Simulation summary

At the HSE06 level, ordered Cd$_{0.75}$Zn$_{0.25}$Te$_{0.75}$S$_{0.25}$ (Pmm2, orthorhombic) (+2% uniaxial strain parallel to [001]) shows a calculated smallest valence-to-conduction band gap at the same k-point of 1.219 eV, a strain energy of 1.150 meV atom⁻¹ and a uniaxial stress σ (positive in tension) of 0.612 GPa.

According to PET-OMat-S (machine-learned potential), NiCN$_2$ (P$\bar{6}$m2, hexagonal) (under 16 GPa pressure) has a highest zone-center phonon frequency of the computed cell of 2011 cm⁻¹.

Measurements on PdTiGe (P-62m) find a volume of 15.52 Å³/atom (293 K, diffraction). At the HSE06 level, PdTiGe (P$\bar{6}$2m, hexagonal) shows an atomic volume of 15.4 Å^3/atom.

At the r2SCAN+rVV10 level, Pt5Ga (Cmmm) shows a density of states within about 0.2 eV of the Fermi energy of 0.812 states/eV per atom.

According to r2SCAN+D3(BJ)-ATM+SOC, CuRh$_2$V (Ama2, orthorhombic) has an atomic volume of 12.9 Å^3/atom.

At the r2SCAN+rVV10 level, Ni$_4$Pt (I4/m, tetragonal) shows a density of states within about 0.4 eV of the Fermi energy of 1.152 states/eV per atom, a spin polarisation of the electronic states near the Fermi level of -71.92 % and a highest spin moment of any atom of 0.784 μ_B.

At the r2SCAN level, RhVNb$_2$ (P4/mmm, tetragonal) (+4.5% (001) biaxial strain) shows an out-of-plane strain normal to (001) of -4.018 %.

At the r2SCAN+rVV10 level, TaHfSi$_2$C$_4$ (P3m1, trigonal) shows an atomic volume of 12.6 Å^3/atom.

According to r2SCAN, Zr2SiGeO8 (I-4m2) has a heat of formation of -3.14 eV/atom.

According to SevenNet-0 (machine-learned potential), Cr$_2$VTi$_3$N$_6$ (C2/m, monoclinic) has an atomic volume of 9.1 Å^3/atom.

According to LDA, ordered HgTeSe$_{1.5}$S$_{0.5}$ (Cm, monoclinic) (remark: doubtful: it includes the strain energy of another functional's geometry) has a heat of formation of -0.09 eV/atom.

According to optB88-vdW, PtPdLu$_2$P$_2$ (Cm, monoclinic) has a density of states within about 0.4 eV of the Fermi energy of 0.371 states/eV per atom.